First-principles data

Task: estimate the LDA result for C1 N1 (space group Pnnm) (remark: without LO-TO splitting).
Answer: maximum zone-center phonon frequency (no LO-TO splitting) 1349 1/cm
In the lab, C1 N1 (Pbca) shows a highest zone-centre phonon of 2340 cm⁻¹ (20 K, Raman spectroscopy).

Task: estimate the LDA result for ordered Sn0.125Ge0.125Si0.75 (space group Pmm2) (remark: without LO-TO splitting).
Answer: maximum zone-center phonon frequency (no LO-TO splitting) 479 1/cm

Q: What does PET-MAD-S 1.6 (machine-learned potential) give for NiSn (space group P63/mmc) (-0.75% uniaxial strain along [0001]) (remark: without LO-TO splitting)?
A: The maximum zone-center phonon frequency (no LO-TO splitting) is 264 1/cm.

Q: What does HSE give for B4 Nb3 (space group Immm) (-2.4% (100) biaxial strain) (remark: without LO-TO splitting)?
A: The maximum zone-center phonon frequency (no LO-TO splitting) is 847 1/cm.

Task: estimate the HSE result for Au4 Cu1 (space group I4/mmm) (remark: without LO-TO splitting).
Answer: maximum zone-center phonon frequency (no LO-TO splitting) 184 1/cm

Task: estimate the r²SCAN result for Ca4SSe3 (space group Cmmm) (-3.6% biaxial strain in the (001) plane) (remark: without LO-TO splitting).
Answer: maximum zone-center phonon frequency (no LO-TO splitting) 283 1/cm

Q: What does MACE-MPA-0 (machine-learned potential) give for Al2NP (space group P3m1) (remark: without LO-TO splitting)?
A: The maximum zone-center phonon frequency (no LO-TO splitting) is 717 1/cm.

Q: What does r²SCAN give for HfTe (space group Pnma) (remark: without LO-TO splitting)?
A: The maximum zone-center phonon frequency (no LO-TO splitting) is 175 1/cm.

Q: What does rVV10 give for S4 Se6 Ti2 V3 (space group P3m1) (remark: without LO-TO splitting)?
A: The maximum zone-center phonon frequency (no LO-TO splitting) is 371 1/cm.

Q: What does r2SCAN+rVV10 give for Ge1 Mg1 O4 Zn2 (space group Pmm2) (remark: without LO-TO splitting)?
A: The maximum zone-center phonon frequency (no LO-TO splitting) is 640 1/cm.

Q: What does BEEF-vdW give for rhombohedral cuprous ferrite (remark: without LO-TO splitting)?
A: The maximum zone-center phonon frequency (no LO-TO splitting) is 626 1/cm.
As measured, CuFeO2 (R-3m) has a highest zone-centre phonon of 692.3 cm⁻¹ (rhombohedral delafossite, single crystal, Raman spectroscopy).

Task: estimate the HSE result for Ta2Co3Cu (space group R-3m) (+6.75% shear strain between [0001] and [1-100]) (remark: without LO-TO splitting).
Answer: maximum zone-center phonon frequency (no LO-TO splitting) 434 1/cm